When Hg3TeS2 (space group Cc) is calculated with r2SCAN, the density ρ is 7.60 g/cm^3, the energy above the lowest-energy combination of other phases is 37 meV/atom, the cohesion energy is 1.78 eV per atom and the DOS at the Fermi level is 0.00 per eV per atom.
When K2ZnTe2 (space group Ibam) is calculated with HSE06+D3, the cell volume per atom is 33 Å³ per atom.
We ran r2SCAN on hexagonal ZrP (space group P63/mmc) and found that its cell volume per atom is 19 Å³ per atom. In the lab, ZrP (Fm-3m) shows a volume of 18.30 Å³/atom (diffraction).
When copper substituting for cadmium ($\mathrm{Cu_{Cd}}$) in CdBe$_{4}$Te$_{5}$ (space group I-4m2) is calculated with the study of a defect (r2SCAN+rVV10, against HSE06's band edges, with one trapped carrier's self-interaction removed), the defect formation energy for a midgap Fermi level, minimized over the allowed atomic chemical potentials is -0.60 eV.
When NdMn$_{2}$Si$_{2}$ (space group I4/mmm) is calculated with r2SCAN (remark: 4f levels left out), the theoretical energy gap is 0.0 eV.
When cubic lanthanum gallate is calculated with r2SCAN, the bulk modulus B is 200 GPa. In experiments on LaGaO3 (Pnma), the bulk modulus is 172 GPa (isothermal equation of state from diffraction to 2.2 GPa).
We ran an optimally tuned hybrid (PBE-based, with a spin-orbit correction) on Ag$_{2}$CdGeS$_{4}$ (space group Pna2$_{1}$) and found that its theoretical smallest vertical gap minus fundamental gap at the optimally tuned hybrid level is 0.00 eV.
When ZrTaN2 (space group P4/mmm) is calculated with LDA, the bulk modulus B is 328 GPa.
When the (30-32) surface of MgAuGa (space group P-62m) is calculated with r2SCAN+rVV10, the surface energy σ is 1.1 J/m^2.
When Zr$_{3}$V(P$_{2}$O$_{7}$)$_{4}$ (space group P1) is calculated with r2SCAN (remark: the magnetic order is undecided), the magnetic moment is 0.0 μ_B/atom.
We ran a search for surface states (r2SCAN+rVV10) on Cu$_{3}$SbTe$_{3}$ (space group R-3) (remark: may differ on a face or cut of like energy; the crystal distorts in a learned potential; a narrow gap among heavy atoms, without spin-orbit coupling) and found that its theoretical surface electronic gap from a semilocal exchange-correlation functional is 0.19 eV.
When the Hf$_{6}$In$_{2}$N(10-10) surface (space group P-3m1) is calculated with r2SCAN, the workfunction is 4.1 eV.
When SnTe$_{5}$ (space group P2/m) is calculated with r2SCAN+rVV10, the shear modulus is 12 GPa and the Young's modulus is 33 GPa.
We ran r2SCAN on PbGd$_{2}$O$_{2}$ (space group I4/mmm) and found that its theoretical energy gap is 0.0 eV.
When the Zr$_{2}$SnN(0001) surface (space group P6$_{3}$/mmc) is calculated with r2SCAN (remark: on the Zr side of (0001), next to Zr), the r2SCAN dissociative adsorption energy of H$_{2}$O (adjacent fragments) is -3.84 eV.
We ran r2SCAN on the Ti$_{2}$FeRu$_{4}$RhB$_{2}$(1 0 -2) surface (space group P2/m) and found that its surface energy σ is 2.7 J/m^2.